Within GGA-PBEsol, TlYS2 (R-3m) is found to have a cell volume per atom of 25.0 A^3/atom.

Within MACE-MPA-0 (machine-learned potential), ordered Ga<sub>0.25</sub>Al<sub>0.75</sub>S (I-42m) (7.5 GPa) is found to have a cell volume per atom of 18.1 A^3/atom.

B2 AlNi was studied in GGA-PBE, where its cell volume per atom equals 12.1 A^3/atom. Experiment gives it a volume of 11.96 Å³/atom (diffraction).

Within rigid-ion Morse (force field), ordered Mg<sub>0.5</sub>Zn<sub>0.5</sub>O (Cm) (uniaxial [100] strain of +1%) is found to have a cell volume per atom of 11.9 A^3/atom.

γ-CMo was studied in GGA-PBE, where its cell volume per atom equals 10.4 A^3/atom.

Within r²SCAN, N<sub>4</sub>NbO<sub>4</sub>Ta<sub>3</sub> (Cm) (-3% (100) biaxial strain) is found to have a cell volume per atom of 13.1 A^3/atom.

CoHfSi<sub>2</sub>W (I-4m2) (-1.5% (001) biaxial strain) was studied in PET-OMat-S (machine-learned potential), where its cell volume per atom equals 14.9 A^3/atom.

CN<sub>4</sub>Si<sub>2</sub> (Aea2) (-1% (001) biaxial strain) was studied in PET-OMAD-S (machine-learned potential), where its cell volume per atom equals 13.1 A^3/atom.

Hf2SnO6 (P-3m1) (at 5 GPa) was studied in GGA-PBEsol, where its cell volume per atom equals 10.5 A^3/atom.

Within rev-vdW-DF2, PbBr2 (Cmce) (-0.5% biaxial strain in the (001) plane) is found to have a cell volume per atom of 36.0 A^3/atom. Experiment gives unstrained PbBr2 (Pnma) a volume of 30.32 Å³/atom (diffraction).

Within MACE-MPA-0 (machine-learned potential), PtAuRuAl (Pmmm) (at 9 GPa) is found to have a cell volume per atom of 14.6 A^3/atom.

cubic PbHfO3 (Pm-3m) (at 8 GPa) was studied in GGA-PBEsol, where its cell volume per atom equals 13.3 A^3/atom. Measurements on PbHfO3 (Pbam) at ambient pressure find a volume of 14.12 Å³/atom (diffraction).

Co<sub>4</sub>MnP<sub>4</sub>W<sub>3</sub> (Pm) was studied in GGA-PBEsol, where its cell volume per atom equals 11.6 A^3/atom.

Within GGA-PBEsol, BiO<sub>4</sub>V (Cmmm) is found to have a cell volume per atom of 12.7 A^3/atom. Experimentally, BiO4V (Pbcn) has a volume of 13.51 Å³/atom (diffraction).

Within MS2, beta-LiAl (Fd-3m) is found to have a cell volume per atom of 15.8 A^3/atom.

LaLi<sub>3</sub> (Pm-3m) was studied in GGA-PBEsol, where its cell volume per atom equals 26.3 A^3/atom.